formula  space group  system  measured  method  formation energy per atom [eV/atom]
YMgF5  C2/c  -  -  PBEsol  -3.85
LaPt  I41/amd  -  LaPt (Cmcm): formation enthalpy -199 kJ/mol (298 K, high temperature calorimetry)  r²SCAN  -1.26
O₆SrV₂  Pnma  -  -  r²SCAN  -2.82
Bi₃La₅Pt₂Sb₂  P-3m1  -  -  r2SCAN+D4  -1.32
C₂MgN₂Zr₃  I4/mmm  -  -  r²SCAN  -1.24
Fe₄O₂₁Se₆  P-1  -  -  r2SCAN+U  -1.06
I-Cu₂S₄W  I-42m  -  -  r²SCAN  -0.55
CaMgO₆TaY  Pc  -  -  r²SCAN  -3.43
Ca₂Cu₆FeO₂₄Pt₇  P-1  -  -  r2SCAN+U  -1.07
CsCl-type CuSc  -  ISPIN = 1  -  r²SCAN  -0.27
Cs₇F₂₃MgTe₅  P-1  -  -  r2SCAN+rVV10  -2.58
Be₃N₂  Pn-3m  -  Be3N2 (Ia-3): formation enthalpy -569 kJ/mol (298 K)  r²SCAN  -0.90
B₃InNbTi  P-3m1  -  -  r²SCAN  -0.77
H₆O₁₀STi₂  C2/c  -  -  r²SCAN  -1.76
As₁₀Cs₂Na₂P₂Si₁₁Sn  Pm  -  -  r²SCAN  -0.30
Cu₂Se  P-1  -  Cu2Se (phase not stated): formation enthalpy -59.4 kJ/mol, or -0.205 eV/atom (298 K)  r²SCAN  -0.12
CsCu6P2  P4/mmm  -  -  r²SCAN  -0.19
Sn(PO₄)(OH)·H₂O  P2₁/c  -  -  r²SCAN  -1.65
GaIn₅Pt₃Rb  P3m1  -  -  r2SCAN+rVV10  -0.49
CsKO₄PbTi  R3  -  -  r²SCAN  -2.27
Ti3In2Sn  P4/mmm  -  -  r²SCAN  -0.25
NiSnZr half-Heusler  -  -  -  r²SCAN  -0.75
Sc₅Se₄Te₄  C2/m  -  -  r2SCAN+rVV10  -1.57
Ag₃Sb  P6₃/mmc  -  Ag3Sb (Pmm2): formation enthalpy -0.5199 kJ/mol (powder, EMF)  r²SCAN  0.05
InS₆Ti₃  C2/m  -  -  r2SCAN+rVV10  -1.41
AlAs₄Cs₄Nb  I222  -  -  r2SCAN+rVV10  -0.72
Ba₄HfO₁₂Ti₃  I4mm  -  -  HSE06  -3.28
GeO₂₄V₅Y₆  P-1  -  -  r2SCAN+U  -3.10
LiCuSi2B12  Pc  -  -  r²SCAN  -0.10
AsB₂P  P3m1  -  -  r2SCAN+rVV10  -0.27
BiSn₂Y₃Zr₂  Cmcm  -  -  r²SCAN  -0.77
As₃Ga₃HgSe₂Zn  Pmn2₁  -  -  r2SCAN+rVV10  -0.48